DFT results

- Li2Ti4O9 (space group P-3c1): r²SCAN volume 10.3 Å³ per atom
- silicon diselenide (SiSe2) (space group I-42d, #122): r²SCAN volume 26.5 Å³ per atom [measured: SiSe2 (Ibam): volume 28.25 Å³/atom (diffraction)]
- ilmenite-type manganese metagermanate: HSE06 volume 10.4 Å³ per atom [measured: MnGeO3 (Pbca): volume 12.20 Å³/atom (diffraction)]
- LiZn2GaS4 (space group Pmn21): r²SCAN+rVV10 volume 19.5 Å³ per atom
- NaBO2 (space group R-3c): r²SCAN volume 10.7 Å³ per atom [measured: volume 11.08 Å³/atom (diffraction)]
- NaSr3GeSe3 (space group I-43m, #217): r²SCAN volume 29.9 Å³ per atom
- Hg2Nb8N7 (mercury niobium nitride) (space group P-3m1, #164): r²SCAN volume 12.3 Å³ per atom
- Lu7RhGe4O20 (space group P1, #1): r²SCAN volume 13.1 Å³ per atom
- dinickel germanide (Ni2Ge) (space group P21/m, #11): PBEsol volume 11.8 Å³ per atom
- CuGa2O2(AsO4) (space group C2/c, #15): HSE06 volume 19.7 Å³ per atom
- intermetallic Nb3Ru (space group Fm-3m, #225): r²SCAN volume 16.6 Å³ per atom
- Tm2GeO5 (space group Pnma, #62): HSE06 volume 12.5 Å³ per atom
- Ga2AlGe3As3O18 (space group P321): r²SCAN+rVV10 volume 9.0 Å³ per atom
- Ca2Sb (calcium antimonide) (space group I4/mmm, #139): r²SCAN+rVV10 volume 31.2 Å³ per atom [measured: Ca2Sb (I4mm): volume 30.04 Å³/atom (diffraction)]
- TlAsTeO6 (space group Imma, #74): r²SCAN volume 13.1 Å³ per atom
- Sc2HfGe3 (scandium hafnium germanide) (space group Cmcm, #63): r²SCAN volume 18.7 Å³ per atom
- BaPdSi (barium palladium silicide) (space group P213, #198): r²SCAN volume 25.1 Å³ per atom
- intermetallic CoRuPd (space group R-3m, #166): r²SCAN volume 13.2 Å³ per atom
- TiCoGa4Ge (titanium cobalt gallium germanide) (space group P4/mmm, #123): r²SCAN volume 15.2 Å³ per atom
- SiTeS (space group Cc, #9): r²SCAN+rVV10 volume 27.9 Å³ per atom
- Ti3WN4 (titanium tungsten nitride) (space group I-43m, #217): r²SCAN volume 9.7 Å³ per atom
- Li2La3AlTa2O12 (space group I41/acd, #142): HSE06 volume 12.9 Å³ per atom
- Ag2Ga2Te3Se (space group C2, #5): r²SCAN+rVV10 volume 28.6 Å³ per atom
- Cu3Ru4O12 (copper ruthenium oxide) (space group Im-3, #204): r²SCAN+U volume 10.5 Å³ per atom